Simulation summary

formula & symmetry & case & method & remark & cell volume per atom [Å³ per atom] & expt. \\
\hline
chromium thiophosphate & #12 & - & rev-vdW-DF2 & - & 20 & CrPS4 (C2): volume 20.16 Å³/atom (diffraction) \\
SnSi3CGe3 & Cm & +1.5% biaxial strain in the (100) plane & GGA-PBEsol & - & 20 & - \\
CdZnSnO4 & Imma & -3% uniaxial strain along [100] & DFT-LDA & - & 12 & - \\
SnSi2O6 & C2/c & +0.5% biaxial strain in the (100) plane & SevenNet-0 (machine-learned potential) & - & 13 & - \\
LiTl₂Bi₃Se₆ & #12 & -1.5% biaxial strain in the (010) plane & PET-OMat-S (machine-learned potential) & - & 28 & - \\
Ba2ZrTiO6 & P4mm & - & SevenNet-0 (machine-learned potential) & - & 14 & - \\
MoWO₅ & #38 & - & vdW-DF & - & 14 & - \\
KAgO₂ & #63 & - & PET-MAD-S 1.6+D3(BJ) (machine-learned potential) & doubtful: it relaxed to a cell whose proportions differ from the given one's by over 8% & 18 & - \\
GeSSe & #1 & - & PET-OMat-S+D3(BJ) (machine-learned potential) & - & 25 & - \\
titanium orthosilicate & #216 & - & SevenNet-l3i5 (machine-learned potential) & - & 21 & - \\
CdZnSc₄O₈ & #216 & - & MACE-MPA-0+D3(BJ) (machine-learned potential) & - & 13 & - \\
ZrTi4N5 & R-3m & +0.8% biaxial strain in the (0001) plane & GFN1-xTB (tight binding) & - & 9 & - \\
C11b Hf₂Cu & - & +0.8% biaxial strain in the (001) plane & r2SCAN meta-GGA & - & 19 & unstrained Hf2Cu (I4/mmm): volume 18.64 Å³/atom (diffraction) \\
W3Al & Immm & - & PET-OMAD-S (machine-learned potential) & - & 15 & - \\
Pt₇Ge₂Si₂ & #156 & - & SevenNet-l3i5 (machine-learned potential) & - & 17 & - \\
Ti₃PtSi₄ & #6 & - & PET-OMat-S (machine-learned potential) & - & 15 & - \\